First-principles data

At the PBE+D3(BJ) level, laitakarite (Bi4Se3) (under biaxial strain of +0.8% in the (0001) plane) shows a mean atomic volume of 30.0 A^3/atom. In the lab, unstrained Bi4Se3 (R-3m) shows a volume of 30.08 Å³/atom (diffraction). According to GFN1-xTB (tight binding), AlB5N6 (P-62m, No. 189) has a mean atomic volume of 10.2 A^3/atom. At the MACE-MPA-0 (machine-learned potential) level, CuInPI (I212121, No. 24) shows a mean atomic volume of 27.9 A^3/atom. At the PET-MAD-S 1.6 (machine-learned potential) level, Cs2NaF3 (P-3m1, No. 164) shows a mean atomic volume of 21.6 A^3/atom. According to SevenNet-0 (machine-learned potential), TaNb5N6 (P-6m2, No. 187) (at 5 GPa) has a mean atomic volume of 10.7 A^3/atom. According to vdW-DF-C09, CoPt2NiGe4 (Pm, No. 6) (-1.6% [100] uniaxial strain) has a mean atomic volume of 14.8 A^3/atom. At the PBEsol level, Na2Li2OI2 (I4/mmm, No. 139) shows a mean atomic volume of 21.6 A^3/atom. At the SevenNet-l3i5 (machine-learned potential) level, SrFeNO2 (P4/mmm, No. 123) shows a mean atomic volume of 11.9 A^3/atom.